DFT results

Pb3ZnSTe3 (space group R3m, No. 160) was studied in DFT-r2SCAN, where its formation energy equals -0.45 eV atom⁻¹.
Al2Se5 (space group I4/m) was studied in PET-OMAD-S (machine-learned potential), where its formation energy equals -0.56 eV atom⁻¹.
Zr2PtPd (space group Amm2, No. 38) was studied in optB88-vdW (remark: doubtful: it includes the strain energy of another functional's geometry), where its formation energy equals -0.93 eV atom⁻¹.
LiSr2AsO (space group P4/mmm, No. 123) was studied in DFT-PBEsol, where its elastic stiffness constant C44 equals 44.09 GPa, its Poisson's ratio (Voigt–Reuss–Hill average) equals 0.195, its v_L (polycrystal) equals 5.146 km s⁻¹, its polycrystalline transverse sound velocity equals 3.167 km s⁻¹ and its elastic Debye temperature θ_D equals 378.9 K.
Within G0W0+BSE, Ca2ZnO3 (space group P-3m1, No. 164) is found to have a n_BSE(589 nm) of 2.047.
Within DFT-PBEsol, CaAlGa3O7 (space group P1) is found to have a maximum phonon frequency at Γ (simulation cell) of 852.7 cm^-1 and an energy of mixing ΔE_mix (reference states: CaGa4O7 and CaAl4O7, both in space group C2/c) of 2.580 meV atom⁻¹.
BeZnS2 (space group Pmn2_1, No. 31) was studied in OFR2 (remark: doubtful), where its hole effective mass (harmonic mean over directions) equals 0.741 m_e.
Ba2Zn2SiGa (space group P-6m2, No. 187) was studied in PET-MAD-S 1.6 (machine-learned potential), where its formation energy equals -0.43 eV atom⁻¹.
Cd4Se2STe (space group Pm, No. 6) was studied in DFT-PBEsol (remark: doubtful: the gap is so narrow that the bands may be inverted), where its effective mass of electrons equals 0.05 m_e.
Within DFT-HSE06, CsKLi2O2 (space group Cm, No. 8) is found to have a mean bond length between the Li site and its 3 nearest neighbours of 1.905 Å.
Within DFT-r2SCAN, CsBiN (space group C2/m, No. 12) is found to have a volume of 37.9 Å³/atom.
Al2PSb (space group Cm, No. 8) (at the lattice parameters of Ga2PSb) was studied in DFT-r2SCAN (remark: without LO-TO splitting), where its ω_max(Γ) equals 428 cm^-1.
BaSr2PbSb2O (space group I4mm, No. 107) was studied in DFT-r2SCAN, where its effective mass of electrons equals 0.46 m_e.
TiNbVBi (space group I4/mmm, No. 139) (+1% biaxial strain parallel to (100)) was studied in DFT-HSE06, where its calculated energy gap equals 0.00 eV.
Within MS-B86bl, SrMgS2O8 (space group P-3m1, No. 164) is found to have a calculated energy gap of 6.38 eV.
Within DFT-r2SCAN, BaPdO3 (space group P6_3mc, No. 186) (uniaxial strain ε = +2.4% along [11-20]) is found to have a volume of 15.3 Å³/atom.
Within DFT-HSE06, IrPt2Pd (space group P4/mmm, No. 123) is found to have a formation energy of 0.03 eV atom⁻¹.
Ba4CaSe5 (space group R-3m, No. 166) was studied in DFT-PBEsol, where its effective mass of electrons equals 0.40 m_e.
Within RS-DDH, BiGaSeO6 (space group P312) is found to have a calculated smallest valence-to-conduction band gap at the same k-point of 3.381 eV.
Within PET-OMAD-S (machine-learned potential), AuIn2 (space group Fm-3m, No. 225) (uniaxial strain ε = -0.8% along [111]) is found to have a lowest zone-centre optic mode frequency (negative when imaginary) of 115.7 cm^-1.
Mg4RhPd2Au (space group R-3m, No. 166) (uniaxial strain ε = +2% along [0001]) was studied in DFT-r2SCAN (remark: without LO-TO splitting), where its ω_max(Γ) equals 297 cm^-1.
Measurements on BaAu5 (P6/mmm) find a volume of 21.23 Å³/atom (diffraction). Within PET-OMat-S (machine-learned potential), BaAu5 (space group P6/mmm) is found to have a volume of 23.0 Å³/atom.
Within DFT-HSE06, Hf4RhAu (space group P4/mmm, No. 123) is found to have a volume of 19.6 Å³/atom.
Within r2SCAN+SOC, Cu2ZnI2Cl2 (space group Cmm2, No. 35) is found to have an effective mass of electrons of 0.28 m_e.
Within HISS, BaIn2Sb (space group P4mm) is found to have a lowest zone-centre optic mode frequency (negative when imaginary) of 57.92 cm^-1.
Within DFT (LDA), PtTeS (space group P3m1, No. 156) (remark: doubtful: it includes the strain energy of another functional's geometry) is found to have an energy of mixing ΔE_mix (reference states: PtS2 and PtTe2, both in space group P-3m1) of 53.04 meV atom⁻¹.
La6SbPSe4 (space group C2/m) (on the lattice of La6AsPSe4) was studied in DFT-PBEsol (remark: without LO-TO splitting), where its ω_max(Γ) equals 251 cm^-1.
KRhSe2 (space group R-3m, No. 166) was studied in DFT-PBEsol, where its volume equals 22.2 Å³/atom.
CdBi2HfO6 (space group R3, No. 146) was studied in r2SCAN+D3(BJ)-ATM, where its formation energy equals -2.02 eV atom⁻¹.
Al3BP3As (space group Pmm2) (+0.75% biaxial strain in the (001) plane) was studied in DFT-PBEsol, where its calculated energy gap equals 0.58 eV.
Na2LiS3 (space group Cm, No. 8) was studied in DFT-PBEsol, where its volume equals 21.5 Å³/atom.
Within PET-MAD-S 1.6 (machine-learned potential), AlNbO4 (space group I41md) is found to have a lowest zone-centre optic mode frequency (negative when imaginary) of 91.43 cm^-1.